Calculated properties

CsRhTe2 (R-3m) by r2SCAN -> lowest optical phonon frequency at Γ (imaginary shown as negative) 51.56 cm-1, orientation-averaged phonon thermal conductivity at 300 K 2.142 W m-1 K-1, basal-plane (⊥ c) lattice thermal conductivity at T = 300 K 2.534 W m-1 K-1, c-axis phonon thermal conductivity κ_ph at T = 300 K 1.358 W m-1 K-1, Tr(κ_L)/3 at 300 K with zero isotopic mass variance 2.150 W m-1 K-1
β-Ti3Au (Pm-3n) by r2SCAN -> formation energy per atom -0.40 eV/atom
InBiCl6 (P312) by vdW-DF-cx -> formation energy per atom -1.27 eV/atom
Ba4Mg4CuAg3 intermetallic (I4mm) by r2SCAN -> formation energy per atom -0.14 eV/atom
WPtNi intermetallic (P4/nmm) by PBEsol -> polycrystalline transverse sound velocity 2.399 km s⁻¹, Debye temperature from elastic constants 334.4 K
AlBP2 (P3m1), at 10 GPa by r2SCAN -> average volume per atom 14.7 Å³/atom
AlIn3P3Sb (Pmm2), +3% biaxial strain in the (100) plane by r2SCAN50 -> theoretical E_g 2.96 eV
magnesium telluride (MgTe) (F-43m), +1.6% biaxial strain in the (001) plane by r2SCAN -> average volume per atom 34.0 Å³/atom [experimental value: unstrained MgTe (P63mc): volume = 33.00 Å³/atom (diffraction)]